DFT results

NbS in P-6m2 by PBEsol => volume 15.2 Å³ per atom [measured: volume 15.55 Å³/atom (diffraction)]
ZnAl$_2$Si in P4/mmm, (2 2 1) slab by r2SCAN+rVV10 => surface energy 0.90 J/m²
MnTa$_2$O$_6$ in P4$_2$/mnm by r2SCAN+U => volume 11.8 Å³ per atom [measured: MnTa2O6 (Pbcn): volume 11.71 Å³/atom (diffraction)]
CsErCdTe3 in Cmcm by r2SCAN+rVV10 => lattice thermal conductivity along a at 300 K by the Boltzmann equation in r2SCAN 1.64 W/(m K), lattice thermal conductivity along b at 300 K by the Boltzmann equation in r2SCAN 0.46 W/(m K), lattice thermal conductivity along c at 300 K by the Boltzmann equation in r2SCAN 1.19 W/(m K), free path beyond which half of the heat is carried at 300 K by the Boltzmann equation in r2SCAN 15.8 nm, mean lattice thermal conductivity with one isotope of each element at 300 K by the Boltzmann equation in r2SCAN 1.11 W/(m K), share of the heat-carrying phonons' scattering that is by four-phonon collisions at 300 K by the Boltzmann equation in r2SCAN 12.0 %
CaMnF$_6$ in R$\bar{3}$ by r2SCAN+U => free path beyond which half of the heat is carried at 300 K by the Boltzmann equation in r2SCAN+U 11.2 nm, share of the heat-carrying phonons' scattering that is by four-phonon collisions at 300 K by the Boltzmann equation in r2SCAN+U 33.7 %
Sr$_5$In$_2$Bi$_6$ in Pbam, (1 0 0) slab by r2SCAN+rVV10 => work function 3.33 eV
CuCr$_2$O$_4$ in I4$_1$/amd by r2SCANh => calculated band gap 1.56 eV
Hg$_2$ZnS$_3$ in Cmc2$_1$, bands: hse06, direction: fastest, kelvin: 300, field: 100, length: 50, deformation: 3 by ensemble Monte Carlo (on r2SCAN's valleys corrected by HSE06, with an input set by hand) (remark: with an input chosen by hand) => mean velocity of electrons over their first 50 nm at 100 kV/cm 2.91 10⁷ cm/s, electron mobility along the field by Monte Carlo 750 cm²/(V s)
M-type GdTaO4 in C2/c by r2SCAN => net moment 0.00 μB per atom [measured: saturation moment per atom 1.147 μB (powder, saturating magnetisation at 2 K and 9 T)]
Al$_4$CON$_2$ in I$\bar{4}$2m by r2SCAN => density 3.16 g/cm³, energy above competing phases 73 meV/atom, cohesive energy 5.80 eV/atom
MgZnSe2 in Pmn21 by r2SCAN+rVV10 => energy of formation -1.13 eV per atom
Y$_2$Au$_2$Sn in P4$_2$/mnm by Meep, on r2SCAN => contrast of the mask's dense lines 95.6 %, mask's difference in best focus between two pitches 8.0 nm
RbInW$_2$O$_8$ in P$\bar{3}$m1 by an independent-particle absorption spectrum (r2SCAN, shifted to HSE06's gap) => calculated height of the onset of absorption above the band gap 0.15 eV, birefringence at 589 nm 0.039, refractive index at 589 nm 1.73
Zr$_4$Ni$_3$Rh in Pmm2 by r2SCAN => net moment 0.00 μB per atom
Ba$_2$Sr$_2$CaTi$_5$O$_{15}$ in Amm2 by r2SCAN with independent particles and HSE06's gap, where absorption reaches 1 per μm (remark: by direct transitions alone, 0.60 eV above the indirect gap) => photon energy at which absorption reaches 1 per μm 4.27 eV
Pd(HF2)F4 in C2/c by HSE06 => calculated least direct gap 1.85 eV
MgCd$_4$O$_5$ in P3m1 by r2SCAN => density 5.97 g/cm³, energy above competing phases 118 meV/atom, cohesive energy 3.49 eV/atom
YInN$_2$ in Pna2$_1$ by HSE06 => calculated least direct gap 2.78 eV, density 5.80 g/cm³, energy above competing phases 152 meV/atom
NaAg3HfTe4 in P-43m, (211) surface by r2SCAN => surface energy 0.37 J/m²
4H-BaSrMn$_2$O$_6$ by r2SCAN+U => free path beyond which half of the heat is carried at 300 K by the Boltzmann equation in r2SCAN+U 9.9 nm, share of the heat-carrying phonons' scattering that is by four-phonon collisions at 300 K by the Boltzmann equation in r2SCAN+U 14.4 %
La$_4$Ge$_2$Cl$_3$ in P$\bar{3}$m1 by rev-vdW-DF2 => density 5.09 g/cm³, energy above competing phases 12 meV/atom, states at Fermi level 0.27 per eV per atom
Dy$_3$TlS in Pnma, (1 0 3) slab by r2SCAN+rVV10 => work function 3.30 eV
Mn2In2O7 in Fd-3m by r2SCAN+U => energy of formation -1.91 eV per atom
SnGeO$_4$ in I$\bar{4}$ by r2SCAN+rVV10 => density-of-states mass of the electrons 0.48 mₑ, density-of-states mass of the holes 15.33 mₑ, electrons' least distance to the next band, among the states near their edge 4.87 eV, electron mass in the lightest direction 0.46 mₑ, electron mass in the heaviest direction 0.51 mₑ, distance from the electrons' edge to the other spin's 0.00 eV
TbCuSn$_2$ in P4/nmm by r2SCAN => shear modulus 38 GPa, Young's modulus 97 GPa
Nd$_4$HgS$_2$ in R$\bar{3}$m by r2SCAN (remark: 4f moments left out) => largest atomic moment 0.10 μB, magnetisation 0.00 T, size of the spin polarisation at Fermi level 0.00 %, lead of parallel spins over the best other order -7 meV per magnetic atom
CaCrP$_2$O$_7$ in P$\bar{1}$ by r2SCAN+U => free path beyond which half of the heat is carried at 300 K by the Boltzmann equation in r2SCAN+U 7.0 nm, share of the heat-carrying phonons' scattering that is by four-phonon collisions at 300 K by the Boltzmann equation in r2SCAN+U 21.7 %
ZnGeAsP in I2$_1$2$_1$2$_1$ by r2SCAN+rVV10 => net moment 0.00 μB per atom
In3PS3 in Pmn21 by r2SCAN => density 4.14 g/cm³, energy above competing phases 45 meV/atom, cohesive energy 3.39 eV/atom [measured: In3PS3 (cubic): density 4.99 g/cm³]
KTiTaO5 in Pnma by r2SCANh => volume 14.0 Å³ per atom
Na$_3$Mg$_2$SbS$_6$ in C2/m by r2SCAN => shear modulus 34 GPa, Young's modulus 83 GPa
Sc$_5$GeTe$_5$ in C2/m by r2SCAN+rVV10 => bulk modulus 60 GPa